Relaxed structures from a DFT study of Bi on Si's site in HfSiO4 (I41/amd)

They can include metastable forms and reference structures, such as a clean host or a free molecule. Learned potentials proposed many of the starting structures, and made any amorphous part.

A periodic cell (BiHf16O64Si15, charge -3), relaxed in HSE06 with forces of up to 0.27 eV/Å left:
96
Lattice="6.5812 -6.5812 5.9708 6.5812 6.5812 5.9708 -6.5812 -6.5812 5.9708" pbc="T T T"
O 0.505 0.267 0.8
O -1.179 -1.616 2.641
O 1.237 -1.64 2.691
Si 0.018 -1.628 3.739
Hf 3.228 1.551 3.805
O 3.269 -2.873 4.14
O 3.351 -0.523 4.171
O 0.093 -2.832 4.833
O -0.145 -0.4 4.785
Hf 0.088 -4.954 5.256
Si 3.174 -1.767 5.37
O 2.117 -5.19 5.628
O -4.389 -4.787 5.611
O -2.005 -4.947 5.709
O 4.526 -4.913 5.688
O 4.547 1.598 5.7
O 2.147 1.704 5.779
O 1.987 -0.992 6.222
O 4.532 -1.549 6.319
O 2.677 -3.085 6.539
Hf 6.669 4.962 6.645
Hf 6.589 -1.71 6.736
Hf 0.083 -1.634 6.709
Si -3.255 -4.938 6.754
Si 3.28 -4.679 6.766
Si 3.37 1.629 6.814
O 0.023 -3.754 7.134
O 6.604 -3.685 7.101
O 0.035 -6.166 7.19
O 6.611 0.41 7.186
O 6.603 2.832 7.162
O -3.28 -6.173 7.802
O 3.196 -6.045 7.841
O 3.387 2.882 7.843
O -3.274 -3.753 7.853
O 3.417 0.447 7.921
Hf 3.322 -8.152 8.206
Si 0.002 -4.937 8.245
O 3.926 -3.879 8.162
Hf 3.348 -1.747 8.155
Si 6.628 1.633 8.241
Hf -3.263 -8.242 8.3
Bi 5.905 -5.192 8.483
O -1.171 -1.774 8.584
O 1.268 -1.752 8.592
O -1.159 -8.223 8.653
O 1.262 -8.211 8.655
O 7.837 -1.666 8.68
O 5.402 -1.635 8.688
O -1.199 -4.959 9.322
O 1.221 -4.872 9.323
O 7.849 1.633 9.302
O 5.444 1.67 9.354
O 7.819 -4.998 9.515
Si 0.035 -1.725 9.649
Si 0.045 -8.219 9.729
Si 6.621 -1.655 9.744
Hf 9.924 1.61 9.785
Hf 3.355 1.654 9.754
Hf 3.255 -4.914 9.882
O 3.364 -9.403 10.118
O 9.949 -0.496 10.105
O 3.335 -6.999 10.165
O 9.928 -2.902 10.174
O 3.28 -2.835 10.181
O 3.294 -0.4 10.225
O -0.029 -0.464 10.606
O 0.056 -9.427 10.786
O 0.075 -6.999 10.79
O 0.039 -2.891 10.778
O 6.612 -0.435 10.813
O 6.62 -2.834 10.858
Si 3.334 -8.23 11.225
Hf -0.006 -4.955 11.249
Si 9.916 -1.668 11.216
Hf 0.087 -11.555 11.277
Hf 6.664 -4.912 11.321
Si 3.336 -1.634 11.251
O 2.079 -4.946 11.718
O 4.507 -4.926 11.679
O 2.121 -8.228 12.298
O 4.542 -8.249 12.293
O 2.155 -1.788 12.33
O 8.702 -1.656 12.293
O 4.563 -1.642 12.309
O 11.12 -1.599 12.293
Hf 6.615 -1.643 12.73
Si 3.317 -4.951 12.774
O 6.526 -6.156 13.194
O 6.608 -3.706 13.2
O 3.333 -6.185 13.81
O 3.345 -3.748 13.836
Hf 3.328 -8.277 14.208
Si 6.602 -4.939 14.256
O 5.397 -4.917 15.321
O 7.849 -4.938 15.28

A periodic cell (BiHf16O64Si15, charge -4, net moment 1 μB), relaxed in HSE06 with forces of up to 0.20 eV/Å left:
96
Lattice="6.5812 -6.5812 5.9708 6.5812 6.5812 5.9708 -6.5812 -6.5812 5.9708" pbc="T T T"
O 0.411 0.287 0.852
O -1.188 -1.643 2.65
O 1.237 -1.627 2.705
Si 0.007 -1.616 3.745
Hf 3.235 1.54 3.835
O 3.265 -2.879 4.135
O 3.385 -0.535 4.181
O 0.096 -2.837 4.827
O -0.165 -0.421 4.826
Hf 0.082 -4.952 5.242
Si 3.173 -1.775 5.371
O 2.102 -5.179 5.595
O -4.388 -4.857 5.616
O -2.003 -4.947 5.71
O 4.507 -4.903 5.685
O 4.566 1.602 5.712
O 2.165 1.739 5.826
O 1.99 -0.985 6.216
O 4.526 -1.562 6.323
O 2.664 -3.085 6.534
Hf 6.595 -1.708 6.685
Hf 0.085 -1.637 6.705
Hf 6.657 4.997 6.662
Si -3.252 -4.952 6.761
Si 3.254 -4.694 6.757
Si 3.396 1.646 6.837
O 6.713 -3.623 6.951
O 0.021 -3.75 7.133
O 0.031 -6.157 7.17
O 6.607 0.419 7.182
O 6.61 2.847 7.16
O -3.26 -6.184 7.808
O 3.097 -6.066 7.774
O -3.284 -3.757 7.848
O 3.434 0.447 7.924
O 3.414 2.898 7.863
Hf 3.327 -8.115 8.2
Si 0.007 -4.938 8.241
O 3.875 -3.892 8.168
Hf 3.346 -1.76 8.164
Si 6.628 1.642 8.232
Hf -3.268 -8.24 8.298
O -1.168 -8.182 8.619
O 1.261 -8.191 8.622
Bi 5.853 -5.041 8.592
O -1.17 -1.767 8.59
O 1.271 -1.752 8.59
O 5.4 -1.665 8.681
O 7.845 -1.669 8.681
O -1.195 -4.958 9.316
O 1.223 -4.878 9.32
O 7.852 1.636 9.287
O 5.446 1.673 9.35
O 7.88 -5.139 9.589
Si 0.04 -8.186 9.689
Si 0.041 -1.72 9.654
Si 6.623 -1.682 9.736
Hf 3.357 1.648 9.759
Hf 9.924 1.608 9.783
Hf 3.267 -4.951 9.885
O 3.349 -9.429 10.142
O 9.95 -0.496 10.107
O 3.281 -7.029 10.16
O 9.935 -2.906 10.168
O 3.261 -2.848 10.189
O 3.307 -0.414 10.209
O 0 -0.463 10.617
O 0.035 -9.411 10.701
O 0.073 -6.981 10.77
O 0.041 -2.891 10.777
O 6.599 -0.437 10.789
O 6.67 -2.828 10.89
Si 3.327 -8.244 11.229
Hf 0.009 -4.942 11.246
Si 9.918 -1.673 11.212
Si 3.33 -1.641 11.246
Hf 0.077 -11.527 11.307
Hf 6.693 -4.923 11.338
O 2.078 -4.967 11.738
O 4.522 -4.945 11.695
O 4.54 -8.257 12.297
O 2.123 -8.211 12.305
O 2.146 -1.753 12.333
O 4.564 -1.656 12.294
O 8.704 -1.667 12.284
O 11.122 -1.6 12.288
Hf 6.619 -1.636 12.714
Si 3.329 -4.959 12.779
O 6.537 -6.161 13.213
O 6.605 -3.701 13.217
O 3.342 -6.189 13.823
O 3.347 -3.745 13.832
Hf 3.324 -8.284 14.207
Si 6.607 -4.936 14.271
O 5.393 -4.925 15.326
O 7.863 -4.935 15.281

A periodic cell (BiHf16O64Si15, charge -5), relaxed in HSE06 with forces of up to 0.11 eV/Å left:
96
Lattice="6.5812 -6.5812 5.9708 6.5812 6.5812 5.9708 -6.5812 -6.5812 5.9708" pbc="T T T"
O -1.203 -1.891 2.687
O 1.273 -1.75 2.721
Hf 3.203 1.598 3.711
Si 0.011 -1.707 3.758
O 3.28 -2.89 4.145
O 3.291 -0.473 4.169
O -0.014 -2.946 4.829
O 0.012 -0.54 4.89
Hf -0.122 -5.064 5.233
Si 3.263 -1.683 5.226
O 4.42 -4.907 5.555
O -2.222 -5.108 5.677
O 2.009 -4.978 5.66
O 2.11 1.574 5.704
O 4.546 1.643 5.674
O 2.058 -1.68 6.308
O 4.472 -1.644 6.282
O -5.152 -6.017 6.626
Si -3.67 -5.112 6.694
Si 3.266 -4.918 6.69
Hf -0.037 -1.659 6.729
Hf 6.549 -1.705 6.728
Si 3.33 1.638 6.73
Hf 6.722 5.056 6.774
O 6.647 -3.621 6.994
O 0.014 -6.169 7.142
O -0.046 -3.752 7.137
O 6.617 0.477 7.11
O 6.625 2.897 7.143
O 3.254 -6.135 7.786
O -3.458 -3.838 7.8
O 3.244 -3.681 7.75
O 3.31 0.436 7.81
O 3.293 2.873 7.779
O -3.116 -6.217 7.869
Hf -3.239 -8.256 8.219
Hf 3.336 -8.211 8.216
Bi 5.886 -5.699 8.197
Si 0.022 -4.945 8.229
Hf 3.276 -1.604 8.206
Si 6.59 1.663 8.203
O -1.195 -8.207 8.599
O 1.246 -8.209 8.633
O 7.699 -1.796 8.642
O 1.148 -1.594 8.614
O 5.311 -1.488 8.562
O -1.28 -1.679 8.651
O -1.172 -4.928 9.316
O 1.276 -4.929 9.263
O 5.36 1.648 9.281
O 7.777 1.597 9.304
O 7.801 -4.99 9.401
Si 0.006 -8.19 9.679
Hf 3.461 -4.804 9.677
Si 6.421 -2.036 9.737
Si -0.051 -1.628 9.717
Hf 9.876 1.598 9.695
Hf 3.274 1.719 9.726
O 5.492 -3.505 9.863
O 3.399 -9.331 10.034
O 3.325 -6.952 10.118
O 3.095 -2.791 10.069
O 9.837 -0.479 10.107
O 9.919 -2.89 10.161
O 3.202 -0.399 10.173
O -0.067 -9.418 10.684
O 0.01 -6.977 10.742
O 0.033 -2.862 10.751
O 6.419 -0.595 10.757
O -0.057 -0.431 10.813
O 7.256 -2.781 11.022
Hf 6.645 -4.81 11.104
Si 3.291 -8.186 11.179
Hf 0.037 -4.91 11.193
Si 3.297 -1.653 11.197
Si 9.927 -1.655 11.218
Hf 0.131 -11.441 11.344
O 2.173 -10.884 11.37
O 4.524 -5.022 11.605
O 2.107 -4.914 11.612
O 2.063 -8.172 12.237
O 4.549 -1.754 12.222
O 4.465 -8.287 12.293
O 2.159 -1.836 12.33
O 11.167 -1.64 12.274
O 8.791 -1.506 12.368
Si 3.311 -5.002 12.682
Hf 6.674 -1.666 12.663
O 6.545 -6.186 13.115
O 6.553 -3.727 13.152
O 3.25 -6.226 13.748
O 3.342 -3.8 13.778
Hf 3.176 -8.344 14.186
Si 6.555 -4.978 14.186
O 5.329 -4.997 15.228
O 7.803 -4.985 15.212

A periodic cell (BiHf16O64Si15, net moment 1 μB), relaxed in HSE06 with forces of up to 0.22 eV/Å left:
96
Lattice="6.5812 -6.5812 5.9708 6.5812 6.5812 5.9708 -6.5812 -6.5812 5.9708" pbc="T T T"
O 0.446 0.238 0.77
O -1.194 -1.555 2.624
O 1.212 -1.652 2.684
Si -0.008 -1.633 3.741
Hf 3.224 1.638 3.77
O 3.302 -2.871 4.193
O 3.286 -0.44 4.159
O -0.033 -2.844 4.814
O -0.072 -0.395 4.795
Hf -0.012 -4.935 5.245
Si 3.279 -1.643 5.245
O -4.458 -4.84 5.573
O 2.08 -4.956 5.677
O 4.528 -4.995 5.697
O -2.071 -4.936 5.682
O 2.062 1.644 5.737
O 4.48 1.63 5.665
O 2.052 -1.622 6.298
O 4.483 -1.637 6.332
Hf 6.591 4.821 6.628
Si -3.317 -4.931 6.726
Hf -0.03 -1.654 6.709
Hf 6.561 -1.697 6.721
Si 3.29 -4.93 6.75
Si 3.293 1.642 6.768
O 6.586 -3.738 6.97
O -0.015 -6.139 7.14
O -0.017 -3.729 7.135
O 6.549 0.392 7.172
O 6.554 2.808 7.158
O -3.364 -6.159 7.785
O -3.347 -3.74 7.823
O 3.271 -3.711 7.808
O 3.307 0.431 7.841
O 3.321 2.869 7.825
O 3.366 -6.117 7.867
Hf -3.309 -8.235 8.227
Hf 3.287 -8.218 8.231
Bi 6.224 -5.276 8.234
Si -0.056 -4.933 8.219
Hf 3.27 -1.65 8.234
Si 6.571 1.603 8.242
O -1.227 -8.196 8.62
O 1.21 -8.184 8.636
O -1.252 -1.741 8.589
O 1.185 -1.7 8.585
O 7.765 -1.688 8.638
O 5.345 -1.706 8.677
O -1.267 -4.955 9.289
O 1.149 -4.949 9.304
O 5.364 1.642 9.321
O 7.776 1.642 9.327
O 7.766 -4.92 9.49
Si -0.034 -1.714 9.646
Si -0.017 -8.212 9.693
O 5.159 -4.474 9.723
Si 6.573 -1.658 9.735
Hf 3.308 1.656 9.727
Hf 3.162 -4.913 9.834
Hf 9.85 1.629 9.751
O 3.319 -9.409 10.109
O 3.17 -2.838 10.136
O 9.861 -0.45 10.14
O 3.272 -6.994 10.154
O 9.849 -2.871 10.158
O 3.265 -0.423 10.156
O -0.067 -0.473 10.639
O -0.016 -9.442 10.723
O -0.028 -7.024 10.795
O -0.019 -2.911 10.757
O 6.568 -0.412 10.78
O 6.665 -2.799 10.888
Hf 0.045 -11.53 11.104
Si 3.273 -8.219 11.212
Hf -0.065 -4.987 11.217
Si 3.275 -1.647 11.216
Si 9.866 -1.65 11.22
Hf 6.555 -4.879 11.325
O 2.012 -4.941 11.675
O 4.449 -4.991 11.795
O 2.052 -8.236 12.274
O 4.472 -8.224 12.293
O 2.085 -1.751 12.297
O 4.5 -1.657 12.276
O 11.092 -1.65 12.278
O 8.677 -1.604 12.323
Hf 6.578 -1.614 12.704
Si 3.208 -4.957 12.786
O 6.564 -6.164 13.143
O 6.567 -3.707 13.164
O 3.181 -6.175 13.844
O 3.223 -3.738 13.846
Hf 3.252 -8.252 14.201
Si 6.558 -4.946 14.202
O 7.798 -4.935 15.238
O 5.339 -4.941 15.259

A periodic cell (BiHf16O64Si15, charge +1), relaxed in DD-RSH-CAM with forces of up to 0.39 eV/Å left:
96
Lattice="6.5812 -6.5812 5.9708 6.5812 6.5812 5.9708 -6.5812 -6.5812 5.9708" pbc="T T T"
O -1.189 -1.59 2.645
O 1.202 -1.58 2.644
Si 0.006 -1.629 3.73
Hf 3.398 1.646 3.797
O 3.298 -2.84 4.146
O 3.325 -0.43 4.153
O 0.009 -2.847 4.789
O 0.007 -0.434 4.823
Hf 0.006 -4.936 5.221
Si 3.305 -1.638 5.221
O -4.501 -4.937 5.63
O 4.507 -4.937 5.616
O -2.083 -4.934 5.654
O 2.094 -4.934 5.653
O 2.124 1.646 5.744
O 4.537 1.645 5.668
O 2.102 -1.644 6.295
O 4.513 -1.617 6.288
Hf 6.588 -1.546 6.649
Si -3.299 -4.936 6.714
Si 3.313 -4.936 6.711
Hf 0.009 -1.668 6.696
Hf 6.587 4.849 6.653
O 6.575 -6.245 6.837
O 6.576 -3.615 6.826
Si 3.342 1.646 6.77
O 0.006 -6.135 7.109
O 0.007 -3.736 7.109
O 6.591 0.457 7.148
O 6.59 2.841 7.148
O -3.343 -6.132 7.799
O 3.352 -6.132 7.796
O -3.35 -3.741 7.8
O 3.362 -3.739 7.795
O 3.356 0.436 7.829
O 3.356 2.856 7.83
Hf -3.287 -8.221 8.207
Hf 3.303 -8.221 8.206
Si 0.011 -4.936 8.181
Bi 6.604 -4.923 8.211
Hf 3.303 -1.65 8.206
Si 6.588 1.649 8.232
O -1.202 -8.168 8.584
O 1.217 -8.167 8.584
O -1.203 -1.701 8.586
O 1.217 -1.702 8.586
O 5.392 -1.701 8.614
O 7.783 -1.711 8.612
O -1.181 -4.934 9.266
O 1.203 -4.934 9.265
O 5.389 1.645 9.305
O 7.787 1.647 9.303
Si 0.008 -8.183 9.645
O 5.279 -4.947 9.573
O 7.912 -4.944 9.586
Si 0.008 -1.685 9.647
Si 6.588 -1.661 9.699
Hf 3.319 1.646 9.721
Hf 9.856 1.646 9.718
Hf 3.212 -4.936 9.757
O 3.293 -9.423 10.119
O 3.275 -7.012 10.124
O 3.274 -2.859 10.123
O 9.907 -2.86 10.124
O 3.295 -0.448 10.119
O 9.876 -0.449 10.116
O 0.008 -9.405 10.663
O 0.007 -6.989 10.748
O 0.007 -2.878 10.75
O 0.008 -0.463 10.667
O 6.588 -2.864 10.783
O 6.591 -0.445 10.759
Hf 0.002 -11.517 11.024
Si 3.291 -8.22 11.192
Hf 0.013 -4.931 11.191
Si 3.291 -1.651 11.192
Si 9.885 -1.652 11.191
Hf 6.589 -4.939 11.356
O 2.066 -4.935 11.633
O 4.482 -4.936 11.717
O 2.083 -8.199 12.26
O 4.494 -8.227 12.267
O 2.084 -1.669 12.261
O 11.093 -1.667 12.259
O 4.495 -1.647 12.264
O 8.682 -1.649 12.264
Si 3.258 -4.935 12.736
Hf 6.59 -1.622 12.665
O 6.59 -6.154 13.134
O 6.59 -3.717 13.133
O 3.241 -6.145 13.797
O 3.242 -3.726 13.797
Hf 3.294 -8.23 14.178
Si 6.59 -4.935 14.178
O 5.367 -4.936 15.218
O 7.808 -4.936 15.223

A periodic cell (BiHf16O64Si15, net moment 1 μB), relaxed in DD-RSH-CAM with forces of up to 0.22 eV/Å left:
96
Lattice="6.5812 -6.5812 5.9708 6.5812 6.5812 5.9708 -6.5812 -6.5812 5.9708" pbc="T T T"
O -1.186 -1.613 2.646
O 1.217 -1.592 2.679
Si 0 -1.639 3.739
O 1.41 1.223 3.742
Hf 3.414 1.621 3.847
O 3.391 -0.46 4.145
O 3.305 -2.861 4.158
O 0.005 -2.875 4.785
O -0.076 -0.503 4.888
Hf 0.007 -4.941 5.223
Si 3.298 -1.647 5.22
O 4.443 -5.02 5.555
O -4.525 -4.889 5.67
O -2.094 -4.922 5.652
O 2.069 -4.94 5.657
O 4.555 1.647 5.686
O 2.13 1.691 5.808
O 2.085 -1.64 6.281
O 4.484 -1.554 6.296
Hf 6.564 -1.532 6.595
Si -3.297 -4.944 6.725
Si 3.306 -4.945 6.702
O 6.168 -3.536 6.7
Hf -0.002 -1.679 6.71
Hf 6.589 4.976 6.687
Si 3.364 1.66 6.794
O 6.56 -6.145 6.934
O 0.009 -6.139 7.112
O 0.008 -3.743 7.117
O 6.598 0.484 7.134
O 6.603 2.883 7.149
O -3.286 -6.154 7.783
O 3.332 -6.132 7.795
O -3.365 -3.763 7.835
O 3.354 -3.727 7.761
O 3.355 0.448 7.851
O 3.389 2.869 7.85
Hf -3.28 -8.223 8.209
Hf 3.32 -8.206 8.203
Si 0.044 -4.942 8.194
Bi 6.894 -4.633 8.205
Hf 3.301 -1.645 8.203
Si 6.584 1.679 8.218
O -1.187 -8.172 8.561
O 1.233 -8.139 8.563
O -1.208 -1.695 8.608
O 1.213 -1.682 8.596
O 7.764 -1.729 8.575
O 5.371 -1.649 8.629
O -1.152 -4.929 9.277
O 1.247 -4.924 9.263
O 5.388 1.645 9.302
O 7.783 1.645 9.295
O 5.382 -4.968 9.479
Si 0.024 -8.162 9.62
Hf 3.339 -4.934 9.72
Si 0.009 -1.669 9.665
Si 6.582 -1.662 9.686
Hf 9.849 1.632 9.708
Hf 3.304 1.654 9.726
O 3.292 -9.42 10.119
O 3.3 -7.015 10.132
O 9.887 -2.874 10.131
O 3.288 -2.85 10.11
O 9.84 -0.473 10.09
O 3.277 -0.435 10.139
O 0.055 -9.396 10.605
O 0.012 -6.971 10.727
O 6.636 -2.889 10.742
O 0.005 -0.447 10.691
O 0.019 -2.85 10.766
O 6.604 -0.458 10.758
Hf -0.055 -11.517 11.069
Si 3.289 -8.225 11.195
Hf 0.051 -4.892 11.189
Si 3.293 -1.652 11.192
Si 9.882 -1.656 11.188
Hf 6.593 -4.999 11.315
O 2.095 -4.926 11.617
O 4.497 -4.942 11.69
O 4.511 -1.667 12.245
O 11.093 -1.645 12.25
O 4.472 -8.266 12.293
O 2.073 -8.22 12.253
O 2.095 -1.658 12.274
O 8.687 -1.654 12.263
Si 3.277 -4.936 12.718
Hf 6.601 -1.64 12.655
O 6.586 -6.16 13.14
O 6.589 -3.72 13.12
O 3.25 -6.152 13.775
O 3.264 -3.733 13.788
Hf 3.293 -8.235 14.18
Si 6.596 -4.931 14.176
O 5.366 -4.939 15.213
O 7.806 -4.936 15.233

A periodic cell (BiHf16O64Si15, charge -1), relaxed in DD-RSH-CAM with forces of up to 0.12 eV/Å left:
96
Lattice="6.5812 -6.5812 5.9708 6.5812 6.5812 5.9708 -6.5812 -6.5812 5.9708" pbc="T T T"
O 0.514 0.232 0.689
O -1.19 -1.608 2.623
O 1.213 -1.634 2.693
Si -0.01 -1.636 3.733
Hf 3.19 1.637 3.774
O 3.302 -2.86 4.197
O 3.288 -0.446 4.161
O -0.026 -2.837 4.811
O -0.082 -0.415 4.796
Hf -0.009 -4.93 5.245
Si 3.283 -1.64 5.245
O -4.423 -4.804 5.56
O 4.507 -5.007 5.696
O -2.065 -4.932 5.686
O 2.085 -4.945 5.679
O 2.068 1.648 5.738
O 4.472 1.632 5.67
O 2.063 -1.624 6.293
O 4.477 -1.633 6.329
Hf 6.613 4.877 6.589
Si -3.31 -4.929 6.723
Hf 6.561 -1.728 6.715
Hf -0.032 -1.647 6.696
Si 3.285 -4.933 6.758
Si 3.288 1.642 6.764
O 6.583 -3.749 6.973
O -0.006 -6.132 7.15
O -0.009 -3.738 7.136
O 6.57 2.81 7.146
O 6.553 0.401 7.176
O -3.348 -6.157 7.77
O -3.348 -3.749 7.822
O 3.294 -3.711 7.799
O 3.304 0.439 7.838
O 3.312 2.859 7.822
O 3.307 -6.114 7.866
Hf -3.31 -8.236 8.229
Hf 3.292 -8.212 8.231
Bi 6.159 -5.329 8.232
Si -0.043 -4.93 8.23
Hf 3.269 -1.652 8.232
Si 6.573 1.618 8.231
O -1.22 -8.197 8.622
O 1.201 -8.193 8.638
O -1.255 -1.771 8.564
O 1.17 -1.701 8.571
O 7.755 -1.686 8.637
O 5.347 -1.691 8.692
O -1.26 -4.95 9.285
O 1.15 -4.933 9.316
O 5.371 1.653 9.311
O 7.765 1.653 9.326
O 7.75 -4.927 9.484
Si -0.049 -1.73 9.62
Si -0.017 -8.215 9.695
Si 6.576 -1.651 9.738
Hf 3.31 1.666 9.721
O 5.151 -4.398 9.813
Hf 9.856 1.627 9.765
Hf 3.217 -4.892 9.875
O 3.319 -9.396 10.107
O 3.134 -2.805 10.127
O 9.855 -0.462 10.147
O 3.28 -7.001 10.153
O 9.851 -2.862 10.161
O 3.264 -0.416 10.168
O -0.124 -0.489 10.58
O -0.012 -9.436 10.72
O -0.014 -2.901 10.743
O -0.026 -7.03 10.791
O 6.571 -0.405 10.774
O 6.708 -2.763 10.901
Hf 0.07 -11.56 11.126
Si 3.272 -8.217 11.208
Hf -0.062 -4.983 11.216
Si 9.868 -1.651 11.223
Si 3.281 -1.641 11.215
Hf 6.523 -4.854 11.304
O 2.021 -4.935 11.689
O 4.433 -5.064 11.855
O 2.06 -8.232 12.269
O 4.461 -8.23 12.287
O 2.118 -1.781 12.306
O 4.508 -1.662 12.261
O 8.691 -1.605 12.326
O 11.085 -1.643 12.277
Hf 6.589 -1.612 12.71
Si 3.192 -4.974 12.813
O 6.566 -6.161 13.146
O 6.556 -3.717 13.165
O 3.145 -6.177 13.872
O 3.225 -3.753 13.859
Hf 3.244 -8.26 14.202
Si 6.552 -4.951 14.201
O 7.788 -4.943 15.237
O 5.343 -4.943 15.257

A periodic cell (BiHf16O64Si15, charge -2, net moment 1 μB), relaxed in DD-RSH-CAM with forces of up to 0.18 eV/Å left:
96
Lattice="6.5812 -6.5812 5.9708 6.5812 6.5812 5.9708 -6.5812 -6.5812 5.9708" pbc="T T T"
O -1.231 -1.603 2.72
O 1.187 -1.617 2.674
Si -0.001 -1.648 3.763
Hf 3.145 1.638 3.771
O 3.273 -2.836 4.175
O 3.293 -0.439 4.192
O -0.005 -2.897 4.799
O 0.115 -0.546 4.934
Hf 0.011 -4.959 5.244
Si 3.295 -1.648 5.252
O -4.4 -5.074 5.55
O 4.482 -4.9 5.629
O -2.051 -4.945 5.688
O 2.093 -4.938 5.686
O 2.074 1.647 5.749
O 4.48 1.656 5.677
O 2.109 -1.673 6.346
O 4.508 -1.668 6.313
O 7.134 -3.521 6.641
Hf 6.628 -1.592 6.582
Si -3.302 -4.95 6.723
Hf 0.01 -1.681 6.734
Hf 6.574 5.067 6.715
Si 3.318 -4.942 6.762
Si 3.297 1.653 6.767
O 6.677 -6.129 6.966
O -0.001 -6.138 7.136
O 6.577 0.481 7.138
O 0 -3.744 7.151
O 6.561 2.887 7.173
O 3.254 -6.165 7.807
O -3.332 -6.136 7.814
O -3.347 -3.719 7.765
O 3.241 -3.738 7.85
O 3.309 0.435 7.823
O 3.315 2.855 7.84
Hf -3.334 -8.198 8.231
Hf 3.274 -8.216 8.23
Si -0.042 -4.946 8.232
Bi 6.042 -4.398 8.224
Hf 3.281 -1.649 8.226
Si 6.578 1.672 8.226
O 1.175 -8.186 8.582
O -1.252 -8.107 8.563
O -1.224 -1.685 8.617
O 1.196 -1.682 8.634
O 5.364 -1.597 8.612
O 7.795 -1.621 8.649
O -1.258 -4.928 9.283
O 1.15 -4.944 9.319
O 5.375 1.63 9.307
O 7.77 1.633 9.321
O 7.756 -5.037 9.487
Si -0.051 -8.151 9.623
Si -0.022 -1.667 9.69
Si 6.572 -1.686 9.694
Hf 3.312 1.622 9.722
O 5.154 -5.481 9.811
Hf 9.866 1.654 9.762
Hf 3.221 -4.996 9.872
O 3.143 -7.076 10.126
O 3.299 -2.876 10.146
O 9.856 -2.852 10.133
O 3.302 -0.48 10.109
O 3.27 -9.462 10.171
O 9.877 -0.445 10.154
O -0.149 -9.388 10.583
O -0.009 -6.976 10.742
O -0.017 -0.443 10.705
O -0.024 -2.849 10.78
O 6.527 -2.849 10.83
O 6.573 -0.463 10.773
Hf 0.078 -11.49 11.165
Si 3.289 -8.237 11.214
Hf -0.063 -4.888 11.214
Si 3.279 -1.663 11.205
Si 9.866 -1.654 11.214
Hf 6.541 -5.025 11.267
O 2.027 -4.94 11.684
O 4.441 -4.813 11.849
O 4.512 -8.221 12.259
O 2.126 -8.082 12.3
O 2.072 -1.663 12.267
O 8.658 -1.666 12.274
O 4.467 -1.639 12.282
O 11.064 -1.643 12.293
Hf 6.561 -1.652 12.669
Si 3.201 -4.902 12.805
O 6.569 -6.162 13.158
O 6.575 -3.716 13.151
O 3.233 -6.124 13.849
O 3.158 -3.698 13.863
Hf 3.265 -8.223 14.198
Si 6.562 -4.93 14.2
O 5.347 -4.944 15.246
O 7.793 -4.934 15.244

A periodic cell (BiHf16O64Si15, charge -3), relaxed in DD-RSH-CAM with forces of up to 0.19 eV/Å left:
96
Lattice="6.5812 -6.5812 5.9708 6.5812 6.5812 5.9708 -6.5812 -6.5812 5.9708" pbc="T T T"
O 0.47 0.27 0.783
O -1.178 -1.618 2.646
O 1.227 -1.631 2.69
Si 0.014 -1.622 3.737
Hf 3.236 1.555 3.813
O 3.268 -2.867 4.136
O 3.348 -0.528 4.173
O 0.086 -2.82 4.83
O -0.137 -0.401 4.782
Hf 0.087 -4.951 5.257
Si 3.18 -1.773 5.367
O 2.122 -5.173 5.625
O -4.384 -4.805 5.618
O -2.012 -4.945 5.711
O 4.52 -4.915 5.687
O 4.545 1.601 5.706
O 2.159 1.692 5.786
O 1.989 -1.023 6.215
O 4.526 -1.543 6.319
O 2.717 -3.092 6.532
Hf 6.665 4.959 6.633
Hf 6.59 -1.709 6.73
Hf 0.076 -1.629 6.706
Si -3.252 -4.937 6.756
Si 3.286 -4.682 6.766
Si 3.374 1.627 6.819
O 0.035 -3.76 7.135
O 6.596 -3.691 7.095
O 0.036 -6.156 7.191
O 6.611 0.415 7.189
O 6.607 2.822 7.161
O -3.281 -6.161 7.807
O 3.201 -6.047 7.831
O -3.272 -3.755 7.848
O 3.385 2.873 7.846
O 3.412 0.449 7.918
Hf 3.321 -8.153 8.205
Si 0.009 -4.936 8.245
O 3.913 -3.893 8.172
Hf 3.348 -1.762 8.155
Si 6.626 1.633 8.241
Hf -3.265 -8.239 8.303
Bi 5.924 -5.16 8.502
O -1.166 -1.774 8.58
O 1.262 -1.761 8.587
O -1.154 -8.219 8.654
O 1.254 -8.205 8.655
O 7.829 -1.666 8.681
O 5.409 -1.646 8.691
O -1.188 -4.956 9.318
O 1.22 -4.878 9.322
O 7.838 1.635 9.301
O 5.449 1.667 9.35
O 7.824 -4.988 9.527
Si 0.036 -1.73 9.642
Si 0.044 -8.214 9.728
Si 6.622 -1.654 9.746
Hf 3.355 1.649 9.753
Hf 9.922 1.609 9.787
Hf 3.256 -4.919 9.885
O 3.356 -9.4 10.124
O 9.944 -0.501 10.11
O 3.331 -7.006 10.167
O 9.925 -2.895 10.175
O 3.28 -2.833 10.192
O 3.301 -0.407 10.229
O -0.026 -0.477 10.592
O 0.055 -9.415 10.781
O 0.071 -7.003 10.789
O 0.041 -2.889 10.77
O 6.613 -0.436 10.808
O 6.628 -2.819 10.867
Si 3.329 -8.231 11.224
Hf -0.006 -4.956 11.246
Si 9.915 -1.669 11.216
Hf 0.084 -11.556 11.261
Hf 6.673 -4.905 11.331
Si 3.337 -1.634 11.253
O 2.084 -4.948 11.72
O 4.499 -4.931 11.689
O 2.125 -8.228 12.298
O 4.53 -8.243 12.29
O 2.158 -1.771 12.328
O 8.709 -1.656 12.293
O 4.557 -1.641 12.309
O 11.113 -1.609 12.29
Hf 6.615 -1.636 12.733
Si 3.314 -4.952 12.776
O 6.54 -6.145 13.195
O 6.611 -3.711 13.205
O 3.325 -6.178 13.812
O 3.335 -3.753 13.835
Hf 3.327 -8.277 14.211
Si 6.603 -4.937 14.258
O 5.4 -4.92 15.314
O 7.84 -4.937 15.284
